Within BEEF-vdW, orthorhombic Al2 Co2 Lu1 Ni2 Y1 Zr2 [Pmm2, No. 25] (remark: doubtful: it includes the strain energy of another functional's geometry) is found to have an E_f of -0.5 eV atom⁻¹.
The (1 0 1) surface plane of powellite (calcium molybdate) (4.7 Å film) was studied in vdW-DF2, where its electron affinity χ equals 3.1 eV.
orthorhombic Cd1 Pb4 S5 (1 0 0) [Immm, No. 71] (8.2 Å film) was studied in r2SCAN meta-GGA, where its surface energy σ equals 0.3 J m-2.
orthorhombic Ag2 In1 (0 0 1) [Cmcm, No. 63] (9.6 Å film) was studied in r2SCAN+SOC (remark: doubtful: it includes the strain energy of another functional's geometry), where its surface energy σ equals 0.7 J m-2.
orthorhombic La2 O1 Se2 (1 1 0) [Cmc2₁, No. 36] (8.0 Å film) was studied in optPBE-vdW, where its theoretical lowest direct bandgap equals 2.151 eV.
Within DFT (PBEsol), rock-salt niobium(IV) carbide [Fm3̄m, No. 225] is found to have an electronic density of states near the Fermi level (within about 0.4 eV) of 0.363 states/eV per atom.
Within vdW-DF-cx, the (11-20) surface of Ti4Ru [R-3m] (8.8 Å film) is found to have an electronic density of states near the Fermi level (within about 0.2 eV) of 1.323 states/eV per atom.
Within r2SCAN meta-GGA, a Se substitutional on F (Se_F) in cubic Cs2 F6 Ga1 Rb1 [Fm3̄m, No. 225] (1 in 18) is found to have an average nearest-neighbor distance at the doped site of 2.539 Å and a change in cell volume per atom of 7.954 %.
Ta2MoIr3 [Pmc21] was studied in MS1, where its electronic density of states near the Fermi level (within about 0.4 eV) equals 0.577 states/eV per atom.
Ge substituting for Si in a sheet of ScSiSe3 (1 in 8) was studied in HISS, where its valence band maximum below the vacuum level equals 7.1 eV.
As measured, Pt (Fm-3m) has a mean surface energy of 2.49 J/m² (by extrapolating the liquid's surface tension to 0 K). Within MACE-MPA-0 (machine-learned potential), the (3 1 1) surface plane of Pt (platinum) (7.1 Å film) is found to have a surface energy σ of 1.9 J m-2.
Within HSE06 hybrid DFT, the (100) surface of YPd3Au4 [I4/mmm] (6.1 Å film) is found to have an E_vac − EF of 4.6 eV.
Experimentally, MgMoO4 (C2/m) has a formation enthalpy of -329.9 kcal/mol, or -2.384 eV/atom (298 K). Within r2SCAN meta-GGA, tetragonal MgMoO₄ (magnesium molybdate) [P4/nbm, No. 125] is found to have an E_f of -2.4 eV atom⁻¹.
Within HSE06 hybrid DFT, trigonal Ir2 Rh7 (112̄0) [P3̄1m, No. 162] (7.0 Å film) is found to have a theoretical band gap of 0.0 eV.
A Sn substitutional on Cr (Sn_Cr) (next to 4 Cr and 4 Ti) in cubic Cr2 Mn1 Ti1 [F4̄3m, No. 216] (1 in 16) was studied in r2SCAN meta-GGA, where its unit-cell edge length a equals 5.825 Å, its mean dopant-site bond length (CN = 8) equals 2.638 Å and its change in cell volume per atom equals 2.614 %.
Within HSE06 hybrid DFT, orthorhombic Ba2 O4 Pb1 Sr1 [Cmmm, No. 65] is found to have an average volume per atom of 19 Å³ per atom.
Within r2SCAN meta-GGA, cubic Cs₂SnF₆ (cesium hexafluorostannate) [Fm3̄m, No. 225] is found to have an isotropic shear modulus μ (Hill approximation) of 5.92 GPa, a Hill-averaged Young's modulus of 15.75 GPa, an elastic modulus C11 of 23.41 GPa and an elastic modulus C12 of 11.66 GPa.
Within DFT (PBEsol), trigonal Cs1 Rh1 Se2 (112̄0) [P3̄m1, No. 164] (7.7 Å film) is found to have a valence band maximum below the vacuum level of 3.1 eV.
A Nb substitutional on Hf (Nb_Hf) in orthorhombic BaHfS₃ (barium hafnium sulfide) [Cmmm, No. 65] (1 in 6) was studied in DFT (PBEsol), where its theoretical largest energy gap near the Fermi level equals 0.354 eV and its theoretical HOMO-LUMO gap equals 0.000 eV.
Within r2SCAN meta-GGA, Co substituting for Ni (next to 3 Ge) in La2Ni2GeSi [P-6m2] (1 in 8) is found to have an electronic density of states near the Fermi level (within about 0.4 eV) of 0.893 states/eV per atom.
Within DFT (PBEsol), orthorhombic Au4 Ge1 Zn1 (1 0 0) [Fddd, No. 70] (9.4 Å film) is found to have a mean NN distance of 2.640 Å, a film thickness (nucleus to nucleus) of 7.793 Å and a min. internuclear distance of 2.608 Å.
Within TM, monoclinic Al1 O4 W1 [P2₁/c, No. 14] (remark: doubtful: it includes the strain energy of another functional's geometry) is found to have an E_f of -2.4 eV atom⁻¹.
Na2ZrGe2SO6 [P1] (far pair) was studied in HSE06 hybrid DFT, where its shortest S–S distance equals 5.153 Å.
Within rVV10, LiH4AsCO3 [P21/c] is found to have an E_f of -1.0 eV atom⁻¹.